First-principles data

At the PBEsol level, GePdPtSi (No. 26) shows a V/N of 15.4 Å3/atom. According to rVV10, C$_3$Si$_2$Sn (No. 156) has a V/N of 13.2 Å3/atom. According to SevenNet-0 (machine-learned potential), Al$_3$CuLa (No. 107) has a V/N of 19.8 Å3/atom. According to CHGNet 0.3.0 (machine-learned potential), CsCl-type iron monoaluminide (under biaxial strain of +1% in the (001) plane) has a V/N of 11.9 Å3/atom. Experiment gives unstrained FeAl (Pm-3m) a volume of 12.32 Å³/atom (diffraction). According to PBE, AlNi$_2$Si (No. 123) has a V/N of 11.6 Å3/atom. At the PW91 level, ZnO (P42/mnm) (+0.5% biaxial strain in the (001) plane) shows a V/N of 12.7 Å3/atom. As measured, unstrained ZnO (P63mc) has a volume of 11.80 Å³/atom (diffraction). According to SevenNet-0 (machine-learned potential), strontium titanate (No. 194) has a V/N of 12.7 Å3/atom. Experiment gives SrTiO3 (Pm-3m) a volume of 11.85 Å³/atom (diffraction). According to r2SCAN, L12 AuNi$_3$ has a V/N of 12.3 Å3/atom. At the PBE level, CdMgS$_4$Zn$_2$ (No. 156) (+1.5% [11-20] uniaxial strain) shows a V/N of 22.4 Å3/atom. According to PBE, BiF3 (Pnma) (-3% biaxial strain in the (001) plane) has a V/N of 14.7 Å3/atom. Measurements on unstrained BiF3 (Fm-3m) find a volume of 12.09 Å³/atom (295 K, diffraction). At the WC level, CoFe (No. 221) shows a V/N of 11.1 Å3/atom. In experiments on CoFe (Pm-3m), the volume is 11.66 Å³/atom (diffraction). At the PBE level, HfTi2SnO8 (Imm2) shows a V/N of 11.7 Å3/atom.